DFT results

HSE06+D3 predicts that S4Se2TiZr2 [P3m1, no. 156] (+3% uniaxial strain along [11-20]) has an average volume per atom of 23.3 Å3/atom. r²SCAN gives CdMg2O7Zn4 [R3m, no. 160] (-1.5% uniaxial strain along [0001]) an electron band mass of 0.24 m₀. HSE06 gives Cu2HgSiSeS2Te [Cm] (+3% uniaxial strain along [001]) an average volume per atom of 22.7 Å3/atom. PBEsol predicts that ClLaO4Sb2 [P4/mmm, no. 123] has a volumetric mass density of 6.172 g/cm³, an average nearest-neighbor distance of 2.346 Å, a lattice parameter a of 3.836 Å, a c-axis length of 8.811 Å and an average La-site bond length (8 nearest neighbors) of 2.458 Å. r²SCAN gives B4Cr2Ta [Immm, no. 71] a N(E) within ~0.2 eV of EF of 0.652 states/eV per atom. PBEsol gives Fe4Mn5Pd [P4/mmm, no. 123] a lattice parameter a of 2.810 Å, a c-axis length of 14.41 Å, a volumetric mass density of 8.822 g/cm³ and an average nearest-neighbor distance of 2.430 Å. LDA gives ordered Mg0.5Hg0.5Se [C2/m, no. 12] a N(E) within ~0.2 eV of EF of 0.260 states/eV per atom. PET-OMAD-S (machine-learned potential) gives Bi2S3 [P31c] (-1.6% biaxial strain in the (0001) plane) an average volume per atom of 24.3 Å3/atom. In the lab, unstrained Bi2S3 (Pnma) shows a volume of 24.91 Å³/atom (diffraction). r²SCAN predicts that Na2SnCl4I2 [I4/mmm] has an electron band mass of 0.39 m₀. WC predicts that AgBC4N4 [P-43m, no. 215] (at 6 GPa) (remark: doubtful) has an orientationally averaged effective hole mass (harmonic average) of 2.954 m₀. r²SCAN predicts that LaO6Sr2Ta [R-3, no. 148] has an electron band mass of 0.72 m₀. PET-MAD-S 1.6+D3(BJ) (machine-learned potential) gives ordered Ge1.5Si1.5N4 [C2, no. 5] a ΔEf of -0.73 eV atom⁻¹. EAM (force field) gives Ag4MgPd4 [I4/mmm, no. 139] (+3% biaxial strain in the (110) plane) an average volume per atom of 16.7 Å3/atom. TASK gives LaCdPO [R-3m] a calculated lowest direct bandgap of 2.500 eV. PET-MAD-S 1.6 (machine-learned potential) predicts that CGeSi6 [Cmm2, no. 35] has a ΔEf of 0.29 eV atom⁻¹. evGW0@r2SCAN predicts that Nb3SbO8F4 [Pmm2] has a calculated lowest direct bandgap of 4.108 eV. PBEsol predicts that Co3Fe7Ni3Pd [P4mm, no. 99] has an average volume per atom of 11.2 Å3/atom. MS-B86bl gives Mg3CdPbO6 [R3m] a N(E) within ~0.4 eV of EF of 0.375 states/eV per atom. PET-OMat-S (machine-learned potential) gives Hf2Mn [C2/m] an average volume per atom of 18.2 Å3/atom. vdW-DF-cx predicts that RbYIn2Br6 [R3] has a calculated lowest direct bandgap of 3.347 eV. PBEsol gives InLaRb2Te4 [P2/m, no. 10] a ΔEf of -0.97 eV atom⁻¹. EAM (force field) gives CoPt [Amm2, no. 38] a bulk modulus of 225 GPa. LDA gives Au4PdU [F-43m, no. 216] a N(E) within ~0.2 eV of EF of 3.068 states/eV per atom. HSE06 predicts that NaBiCl6 [R-3m] has a volumetric mass density of 2.683 g/cm³, an average nearest-neighbor distance of 2.656 Å, a lattice parameter a of 7.028 Å, a c-axis length of 19.30 Å and an average Na-site bond length (12 nearest neighbors) of 3.936 Å.